WMo2S4Te2 in Cm by r2SCAN+D3(BJ) → bulk modulus B0 51 GPa
In2AlP2As in P3m1 by PBEsol → formation energy per atom -0.3 eV per atom
Mn4Fe2GeSi in P-4m2 by PET-OMat-S (machine-learned potential) → bulk modulus B0 221 GPa
Ba2Nb2O7 in C2/m, +3% uniaxial strain along [010], other dimensions held by GW (G₀W₀@PBEsol) → calculated E_gap 5.7 eV
lead metasilicate in Pm-3m, -4.5% biaxial strain in the (001) plane by rMS-RPBEl → volume per atom 10 Å3/atom; vs lab value: unstrained PbSiO3 (P2/c): volume = 14.79 Å³/atom (diffraction)
YOs2Al2B in P4/mmm by r2SCAN → calculated E_gap 0.0 eV
In2BNP2 in Cm by LDA → volume per atom 17 Å3/atom
HfTeCl2 in R3m by rev-vdW-DF2 → bulk modulus B0 72 GPa
CdZn3S3Te in Cm, +1.5% uniaxial strain along [100] by PET-OMAD-S (machine-learned potential) → volume per atom 23 Å3/atom
Al5AsSb4 in I-4m2 by PBEsol → C13 42.65 GPa, C33 83.46 GPa, C44 38.60 GPa, Poisson's ratio (Hill) 0.272, Vickers hardness (empirical model) 4.598 GPa, isotropic aggregate VP 4.837 km s⁻¹
Rh2CuAl3 in Cmmm by r2SCAN → volume per atom 13 Å3/atom
Hf3VC4 in Pm-3m by HSE06 → Poisson's ratio (Hill) 0.192, isotropic aggregate VP 6.798 km s⁻¹, polycrystalline transverse sound velocity 4.198 km s⁻¹, Debye characteristic temperature from elastic data 608.8 K
In3O4I in P4/mmm, on the lattice of Bi3O4I by HSE06 → calculated E_gap 0.0 eV
NaCuMgSnSe4 in I-4 by PBEsol → bulk modulus B0 44 GPa
RbNaMgCl4 in I4mm by PET-OMat-S (machine-learned potential) → volume per atom 28 Å3/atom
Cd6SSe2Te3 in Pm by MACE-MPA-0 (machine-learned potential) → formation energy per atom -0.5 eV per atom